Computed values

We ran DFT-PBE on Y-site Ti in rhombohedral YLiS2 (R-3m, No. 166) (25% Ti) and found that its lattice constant a is 3.814 Å, its lattice constant c is 18.45 Å, its mean distance from the doped site to its 6 nearest neighbours is 2.564 Å and its change in volume per atom is -5.086 %. When the SnCs2I6 double perovskite(111) surface (7.0 Å film) is calculated with DFT-PBE, the mean distance to the nearest neighbour is 3.154 Å, the distance between the film's outermost nuclei is 3.377 Å and the shortest distance between two atoms is 2.917 Å. When the (111) surface of Cu3Pt (Pm-3m) (10.6 Å film) is calculated with WC, the density of states within about 0.2 eV of the Fermi level is 0.398 states/eV per atom. When monoclinic Hf3Sn4GeN8 (Pm, No. 6) is calculated with optB88-vdW, the mean electron effective mass is 0.59 m_e. When the orthorhombic SnSi(100) surface (Pmma, No. 51) (10.5 Å film, hydrogen-capped) is calculated with DFT (LDA), the ionization energy is 4.49 eV. When the (11-20) surface of TiHfCN (R3m) (4.7 Å film) is calculated with DFT-PBE, the density of states within about 0.2 eV of the Fermi level is 0.334 states/eV per atom. When P-site N (next to 4 In) in trigonal Al3In3P2Sb4 (P3m1, No. 156) (1 in 6) is calculated with DFT-PBE, the calculated gap between filled and empty levels is 0.000 eV. We ran DFT-r2SCAN on SnSi5Ge5C (Pm) and found that its volume is 20.3 Å³/atom. When the thortveitite-type Mg2As2O7(110) surface (C2/m, No. 12) (10.3 Å film) is calculated with HSE06@PBE (remark: doubtful: the cells may differ in a second way, such as a distortion that only some of them made, so their differences needn't come from the stated change), the ionization energy is 9.07 eV. We ran RPBE on the AlAs(110) surface (18.1 Å film) (remark: doubtful: it includes the strain energy of another functional's geometry) and found that its surface energy is 0.61 J/m2. We ran DFT-PBE on Pd and found that its shear modulus (Hill average) is 38.66 GPa, its Young's modulus (Hill average) is 107.6 GPa, its elastic constant C11 is 189.5 GPa, its elastic constant C12 is 154.2 GPa, its elastic constant C44 is 64.92 GPa and its Poisson's ratio (Hill average) is 0.392. Experiment gives it a shear modulus of 43 GPa (polycrystal, 298 K, coarse-grained, ultrasonic), a Young's modulus of 117 GPa (99.5% purity), a C11 of 227.1 GPa (single crystal, 300 K), a C12 of 176.04 GPa (single crystal, 300 K), a C44 of 72 GPa (single crystal) and a Poisson's ratio of 0.394 (fcc). When CoPtPdNi (P4mm) is calculated with PET-OMat-S (machine-learned potential), the lowest optical phonon at the zone centre (negative if imaginary) is 92.42 cm⁻¹. When Al substituting for Si (3-fold site) in Si2CGe (Pmn21) (25% Al) is calculated with DFT-PBEsol (remark: doubtful), the density of states within about 0.4 eV of the Fermi level is 0.086 states/eV per atom. We ran DFT-PBEsol on the (100) surface of BAl2As2Sb (Imm2) (5.8 Å film) and found that its ionization energy is 5.14 eV. We ran DFT-PBE on rhombohedral PtTe (R-3m, No. 166) and found that its density of states within about 0.4 eV of the Fermi level is 0.468 states/eV per atom. We ran rVV10 on Cr-site Mn in rhombohedral CrCl3 (1 in 8) and found that its net spin moment of the cell is 1 μB.